Sc2SSe2 in C2/m by DFT-r2SCAN -> formation energy -2.06 eV/atom
titanium(II) selenide (TiSe) in P6̄m2, No. 187 by MS-PBEl -> volume 17.1 Å³/atom [experimental value: TiSe (P63/mmc): volume = 17.06 Å³/atom (diffraction)]
Al1 Au1 Cd2 Se4 in I4̄2m, No. 121, on the lattice of AgCd2AlSe4 by PET-MAD-S 1.6 (machine-learned potential) (remark: without LO-TO splitting) -> highest zone-center phonon 339 cm-1
Cd2 Hg2 Mg1 S5 in Imm2, No. 44 by DFT-PBEsol -> calculated smallest direct gap 0.562 eV
Al1 As6 Ga2 In3 in P4̄m2, No. 115 by DFT-PBEsol -> volume 25.3 Å³/atom
Bi1 In1 O2 Y6 in Fm3̄m, No. 225 by HSE12s -> longitudinal speed of sound in a polycrystal 4.141 km/s, transverse speed of sound in a polycrystal 1.867 km/s, elastic Debye temperature 224.4 K
Zr3RuCd2 in P4/mmm by DFT-PBEsol -> density of states within about 0.2 eV of the Fermi level 0.894 states/eV per atom, shear modulus (Hill average) 33.12 GPa, Young's modulus (Hill average) 91.00 GPa, elastic constant C11 164.8 GPa, elastic constant C12 100.2 GPa, elastic constant C13 108.8 GPa
Mo1 N4 Ti3 in P6̄m2, No. 187 by DFT-PBEsol (remark: without LO-TO splitting) -> highest zone-center phonon 596 cm-1
LuCu4In in F-43m by DFT-PBEsol -> lowest optical phonon at the zone centre (negative if imaginary) 111.7 cm⁻¹
Br5 H2 In1 in P1, No. 1 by r²SCAN+D3(BJ) (remark: without LO-TO splitting) -> highest zone-center phonon 2385 cm-1
Co1 Ir1 Ta1 in P6₃/mmc, No. 194 by MACE-MPA-0 (machine-learned potential) -> shear modulus (Hill average) 133.1 GPa, Young's modulus (Hill average) 350.6 GPa, elastic constant C11 508.1 GPa, elastic constant C12 254.7 GPa, elastic constant C13 188.0 GPa, elastic constant C33 598.8 GPa
Au1 Br3 Fr4 in Cmmm, No. 65 by PET-MAD-S 1.6 (machine-learned potential) -> formation energy -1.53 eV/atom
BaZnGe in P63/mmc, +0.8% biaxial strain in the (0001) plane by HSEsol -> calculated band gap 0.00 eV
B3 beryllium selenide, +2.4% biaxial strain in the (111) plane by CAM-B3LYP -> volume 17.7 Å³/atom
In5 P3 Sb2 in R3m, No. 160 by DFT-PBEsol -> elastic constant C44 21.92 GPa, Poisson's ratio (Hill average) 0.305, Vickers hardness (empirical estimate) 3.651 GPa, longitudinal speed of sound in a polycrystal 4.057 km/s, transverse speed of sound in a polycrystal 2.150 km/s, elastic Debye temperature 233.1 K
B1 Ca1 Cu1 in P6̄m2, No. 187 by DFT-PBEsol -> bulk modulus 86 GPa
Ge1 In2 S1 in I4̄2d, No. 122 by DFT-HSE06 (remark: doubtful) -> hole mass (harmonic mean over directions) 0.146 m_e
F6 Fe1 Li1 in R3̄, No. 148, +5.4% shear strain between [0001] and [11-20] by LDA+U (remark: doubtful: it relaxed to a cell whose proportions differ from the given one's by over 8%; without LO-TO splitting) -> highest zone-center phonon 689 cm-1
ScGe2 in Cmcm, -1% biaxial strain in the (001) plane by AM05 -> density of states within about 0.2 eV of the Fermi level 0.395 states/eV per atom
F2 Fe2 O1 Pb2 S2 in I4/mmm, No. 139, on the lattice of Ba2Fe2OS2F2 by PET-OMat-S (machine-learned potential) (remark: without LO-TO splitting) -> highest zone-center phonon 426 cm-1
GaSnSe3 in P-31m by r²SCAN+D3(BJ) -> lattice constant a 6.602 Å, lattice constant c 6.851 Å, density 5.463 g/cm³, mean distance to the nearest neighbour 2.570 Å, shortest distance from Se to its first shell of neighbours 2.550 Å, longest distance from Se to its first shell of neighbours 2.649 Å
Al1 Au1 S2 in R3̄m, No. 166 by DFT-HSE06 -> formation energy -0.83 eV/atom
Al1 Nb1 in P2₁/m, No. 11 by MS-B86bl -> calculated band gap 0.00 eV
Ag1 S2 Sc1 in P4̄2₁m, No. 113 by DFT-HSE06 -> calculated band gap 1.69 eV